{"formula": "AlO6RuSr2", "sg": "Fm-3m, No. 225", "xc": "DFT-PBEsol", "remark": "not the ground state", "elastic stiffness c44 [GPa]": 112.1, "maximum local spin moment [μ_B]": 1.299, "Voigt-Reuss-Hill Poisson ratio ν_VRH": 0.251, "longitudinal sound velocity vl (polycrystalline) [km s⁻¹]": 7.335, "S-wave velocity of the polycrystalline material [km s⁻¹]": 4.231, "Debye temperature from elastic constants [K]": 623.9}
{"formula": "GaLi2Mg", "sg": "Fm-3m, No. 225", "xc": "vdW-DF-cx", "elastic stiffness c44 [GPa]": 43.58, "Voigt-Reuss-Hill Poisson ratio ν_VRH": 0.224}
{"formula": "Ti2PtAl3", "sg": "P3m1", "xc": "PET-OMat-S (machine-learned potential)", "elastic stiffness c44 [GPa]": 22.09, "Voigt-Reuss-Hill Poisson ratio ν_VRH": 0.399, "longitudinal sound velocity vl (polycrystalline) [km s⁻¹]": 4.782, "S-wave velocity of the polycrystalline material [km s⁻¹]": 1.963, "Debye temperature from elastic constants [K]": 260.2}
{"formula": "InGa4AsP4", "sg": "R3m", "xc": "PET-OMat-S (machine-learned potential)", "elastic stiffness c44 [GPa]": 35.90, "Voigt-Reuss-Hill Poisson ratio ν_VRH": 0.248, "empirical-model Hv [GPa]": 6.107, "longitudinal sound velocity vl (polycrystalline) [km s⁻¹]": 5.262, "S-wave velocity of the polycrystalline material [km s⁻¹]": 3.044, "Debye temperature from elastic constants [K]": 356.1}
{"formula": "ordered CdS0.8Te0.2", "sg": "R3m, No. 160", "xc": "Stillinger-Weber (force field)", "elastic stiffness c44 [GPa]": 32.24, "Voigt-Reuss-Hill Poisson ratio ν_VRH": 0.251, "longitudinal sound velocity vl (polycrystalline) [km s⁻¹]": 4.506, "S-wave velocity of the polycrystalline material [km s⁻¹]": 2.600, "Debye temperature from elastic constants [K]": 288.4}
{"formula": "Cu4Ge2Zn", "sg": "P4/mmm, No. 123", "xc": "PET-OMat-S (machine-learned potential)", "elastic stiffness c44 [GPa]": 41.61, "Voigt-Reuss-Hill Poisson ratio ν_VRH": 0.369, "longitudinal sound velocity vl (polycrystalline) [km s⁻¹]": 4.224, "S-wave velocity of the polycrystalline material [km s⁻¹]": 1.923, "Debye temperature from elastic constants [K]": 265.3}
{"formula": "fcc calcium", "xc": "DFT (r2SCAN)", "elastic stiffness c44 [GPa]": 16.80, "Voigt-Reuss-Hill Poisson ratio ν_VRH": 0.286, "lab value": "C44 = 14 GPa (single crystal), Poisson's ratio = 0.31 (polycrystal, 295 K)"}
{"formula": "CaCu3Ti2", "sg": "P4/mmm, No. 123", "xc": "SevenNet-0 (machine-learned potential)", "elastic stiffness c44 [GPa]": 22.73, "Voigt-Reuss-Hill Poisson ratio ν_VRH": 0.391, "longitudinal sound velocity vl (polycrystalline) [km s⁻¹]": 4.514, "S-wave velocity of the polycrystalline material [km s⁻¹]": 1.911, "Debye temperature from elastic constants [K]": 251.6}
{"formula": "Al2Co3Mo3", "sg": "R32, No. 155", "xc": "EAM (force field)", "elastic stiffness c44 [GPa]": 58.88, "Voigt-Reuss-Hill Poisson ratio ν_VRH": 0.339, "longitudinal sound velocity vl (polycrystalline) [km s⁻¹]": 5.326, "S-wave velocity of the polycrystalline material [km s⁻¹]": 2.627, "Debye temperature from elastic constants [K]": 357.6}
{"formula": "BiI2O2Sc", "sg": "P4mm, No. 99", "xc": "SevenNet-l3i5+D3(BJ) (machine-learned potential)", "elastic stiffness c44 [GPa]": 4.44, "Voigt-Reuss-Hill Poisson ratio ν_VRH": 0.319}
{"formula": "MgY2Ag", "sg": "Fm-3m", "xc": "hybrid DFT (HSE06)", "elastic stiffness c44 [GPa]": 35.32, "Voigt-Reuss-Hill Poisson ratio ν_VRH": 0.290, "longitudinal sound velocity vl (polycrystalline) [km s⁻¹]": 4.169, "S-wave velocity of the polycrystalline material [km s⁻¹]": 2.269, "Debye temperature from elastic constants [K]": 254.5}
{"formula": "AlRbSe2", "sg": "I4/mcm, No. 140", "xc": "PET-OMAD-S (machine-learned potential)", "elastic stiffness c44 [GPa]": 12.78, "Voigt-Reuss-Hill Poisson ratio ν_VRH": 0.238, "longitudinal sound velocity vl (polycrystalline) [km s⁻¹]": 3.331, "S-wave velocity of the polycrystalline material [km s⁻¹]": 1.952, "Debye temperature from elastic constants [K]": 214.3}
{"formula": "B3Ga4Sb7", "sg": "R3m, No. 160", "xc": "PET-OMAD-S (machine-learned potential)", "elastic stiffness c44 [GPa]": 29.21, "Voigt-Reuss-Hill Poisson ratio ν_VRH": 0.274, "empirical-model Hv [GPa]": 5.139, "longitudinal sound velocity vl (polycrystalline) [km s⁻¹]": 4.321, "S-wave velocity of the polycrystalline material [km s⁻¹]": 2.411, "Debye temperature from elastic constants [K]": 278.7}
{"formula": "AsNa2Rb", "sg": "Fm-3m, No. 225", "xc": "vdW-DF3-opt1", "elastic stiffness c44 [GPa]": 11.03, "Voigt-Reuss-Hill Poisson ratio ν_VRH": 0.272, "longitudinal sound velocity vl (polycrystalline) [km s⁻¹]": 3.438, "S-wave velocity of the polycrystalline material [km s⁻¹]": 1.926, "Debye temperature from elastic constants [K]": 215.8}
{"formula": "LaNiZnGa", "sg": "R3m", "xc": "PET-OMat-S (machine-learned potential)", "elastic stiffness c44 [GPa]": 28.33, "Voigt-Reuss-Hill Poisson ratio ν_VRH": 0.345, "longitudinal sound velocity vl (polycrystalline) [km s⁻¹]": 3.900, "S-wave velocity of the polycrystalline material [km s⁻¹]": 1.896, "Debye temperature from elastic constants [K]": 233.8}
{"formula": "ordered Zr2Si0.5Sn0.5", "sg": "I422, No. 97", "xc": "PET-OMat-S (machine-learned potential)", "elastic stiffness c44 [GPa]": 92.22, "Voigt-Reuss-Hill Poisson ratio ν_VRH": 0.221, "longitudinal sound velocity vl (polycrystalline) [km s⁻¹]": 5.785, "S-wave velocity of the polycrystalline material [km s⁻¹]": 3.462, "Debye temperature from elastic constants [K]": 411.7}
{"formula": "BaIn2", "sg": "P63/mmc, No. 194", "xc": "MACE-MPA-0 (machine-learned potential)", "elastic stiffness c44 [GPa]": 36.77, "Voigt-Reuss-Hill Poisson ratio ν_VRH": 0.161, "longitudinal sound velocity vl (polycrystalline) [km s⁻¹]": 3.175, "S-wave velocity of the polycrystalline material [km s⁻¹]": 2.019, "Debye temperature from elastic constants [K]": 208.7}
{"formula": "AgCo2Ga2", "sg": "P-3m1, No. 164", "xc": "PET-OMat-S (machine-learned potential)", "elastic stiffness c44 [GPa]": 26.85, "Voigt-Reuss-Hill Poisson ratio ν_VRH": 0.367, "longitudinal sound velocity vl (polycrystalline) [km s⁻¹]": 4.422, "S-wave velocity of the polycrystalline material [km s⁻¹]": 2.030, "Debye temperature from elastic constants [K]": 276.6}
{"formula": "Mg3SSe2", "sg": "P3m1, No. 156", "xc": "MACE-MPA-0 (machine-learned potential)", "elastic stiffness c44 [GPa]": 17.10, "Voigt-Reuss-Hill Poisson ratio ν_VRH": 0.340, "longitudinal sound velocity vl (polycrystalline) [km s⁻¹]": 5.062, "S-wave velocity of the polycrystalline material [km s⁻¹]": 2.491, "Debye temperature from elastic constants [K]": 281.7}
{"formula": "Ti2NbCu6", "sg": "P6/mmm", "xc": "PET-MAD-S 1.6 (machine-learned potential)", "elastic stiffness c44 [GPa]": 17.60, "Voigt-Reuss-Hill Poisson ratio ν_VRH": 0.353, "longitudinal sound velocity vl (polycrystalline) [km s⁻¹]": 4.883, "S-wave velocity of the polycrystalline material [km s⁻¹]": 2.330, "Debye temperature from elastic constants [K]": 329.7}
{"formula": "ILaO4Sb2", "sg": "P4/mmm, No. 123", "xc": "hybrid DFT (HSE06)", "elastic stiffness c44 [GPa]": -60.13}
{"formula": "bismuth scandate", "sg": "R3c, No. 161", "xc": "DFT-PBEsol", "elastic stiffness c44 [GPa]": 49.22, "largest normal-mode wavenumber at the simulation cell's Brillouin-zone center [cm⁻¹]": 650.1, "Voigt-Reuss-Hill Poisson ratio ν_VRH": 0.307, "longitudinal sound velocity vl (polycrystalline) [km s⁻¹]": 4.896, "S-wave velocity of the polycrystalline material [km s⁻¹]": 2.582, "Debye temperature from elastic constants [K]": 360.8}
{"formula": "tribarium tungstate", "sg": "R-3, No. 148", "xc": "DFT-PBEsol", "elastic stiffness c44 [GPa]": 18.45, "largest normal-mode wavenumber at the simulation cell's Brillouin-zone center [cm⁻¹]": 754.0, "Voigt-Reuss-Hill Poisson ratio ν_VRH": 0.379, "longitudinal sound velocity vl (polycrystalline) [km s⁻¹]": 4.355, "S-wave velocity of the polycrystalline material [km s⁻¹]": 1.924, "Debye temperature from elastic constants [K]": 246.4}
{"formula": "AsGaSeSi", "sg": "P3m1, No. 156", "xc": "SevenNet-l3i5+D3(BJ) (machine-learned potential)", "elastic stiffness c44 [GPa]": 12.92, "Voigt-Reuss-Hill Poisson ratio ν_VRH": 0.287}